Simulation summary

formula & symmetry & case & theory & calculated electronic band gap [eV] & expt. \\
\hline
PtNiSi2 & Pmc21 & -2.25% biaxial strain in the (001) plane, other dimensions held & RPBE & 0.00 & - \\
CuCoNb$_{6}$ & Pm-3 & +1.6% uniaxial strain along [001], other dimensions held & GGA-PBEsol & 0.00 & - \\
VCu$_{2}$MgO$_{4}$ & P-6m2 & -1.5% biaxial strain in the (0001) plane, other dimensions held & GGA-PBE & 0.00 & - \\
LuScTi2O7 & C2/m & - & HSE & 5.41 & - \\
AlN & Fm-3m & -4.5% biaxial strain in the (110) plane & HSE & 4.92 & unstrained AlN (phase not stated): band gap = 6.2 eV (298 K, second group's measurement, ±0.1 eV, optical absorption) \\
InPt$_{5}$P & P4/mmm & +0.5% biaxial strain in the (110) plane & WC & 0.00 & - \\
NiFeB & Ima2 & +1.2% uniaxial strain along [010] & LDA & 0.00 & - \\
trigonal Se & P3121 & - & HSE & 1.72 & band gap = 1.8 eV (0 K) \\
Zn$_{6}$TeS$_{2}$Se$_{3}$ & C2 & - & GGA-PBE & 1.39 & - \\
ordered CdS$_{0.4}$Se$_{0.6}$ & C2/m & +4.5% shear strain between [100] and [010] & rSCAN & 0.00 & - \\
ordered CsCl$_{0.8}$I$_{0.2}$ & P4/mmm & - & HSE03 & 4.84 & - \\
GaScMgO$_{4}$ & R3m & +3% biaxial strain in the (0001) plane, other dimensions held & mBJ & 4.98 & - \\
Lu$_{2}$SbBi & R-3m & - & LDA & 0.00 & - \\
ordered Mg$_{0.25}$Zn$_{0.75}$O & P3m1 & -3% uniaxial strain along [0001], other dimensions held & GGA-PBE & 1.22 & Mg0.25Zn0.75O (alloy, P63mc): band gap = 3.83 eV (film, optical absorption) \\
ordered W$_{0.75}$Mo$_{0.25}$Se$_{3}$ & P4 & - & PBE0@PBE & 1.27 & - \\
NiAs-type MnSe & - & - & r²SCAN & 1.14 & MnSe (NaCl type, Fm-3m): band gap = 2.5 eV \\